Calculated properties

With HSE06, we obtain for the (110) surface of Hf5MnFe4 (P4/mmm) (8.8 Å film) a theoretical bandgap energy of 0.00 eV.

Calculations on the (001) surface of LuVO4 (P2/c) (10.1 Å film) with r2SCAN yield a theoretical bandgap energy of 2.63 eV. Experiment gives LuVO4 (I41/amd) an optical gap of 3.76 eV (at an unstated temperature, by optical absorption, on a single crystal).

With AK13, we obtain for Ge on the Mn site (next to 4 Co and 4 Mn) in AlCoMn2 (F-43m) (1 out of 16) a total magnetic moment per cell of 61.01 Bohr magnetons and a largest on-site spin moment of 3.707 Bohr magnetons.

Calculations on a (101)-oriented t-LaNbO4 surface (t_film = 4.9 Å) with HSE12s yield an ionization potential (IP) of 7.98 eV.

Calculations on a (100)-oriented Co2GaZn2 surface (P4/mbm) (t_film = 11.8 Å) with PBEsol yield a theoretical bandgap energy of 0.00 eV.

Calculations on Ta2W6NbMo (Amm2) with PBEsol yield a theoretical bandgap energy of 0.00 eV.

Calculations on the (11-20) surface of RbBiF6 (R-3) (11.7 Å film) with HISS yield an ionization potential (IP) of 12.32 eV.

With v2-sregTM, we obtain for a (110)-cut slab of SeTh (thickness ~10 Å, Y replacing the outermost Th atoms) an electron work function of 2.32 eV.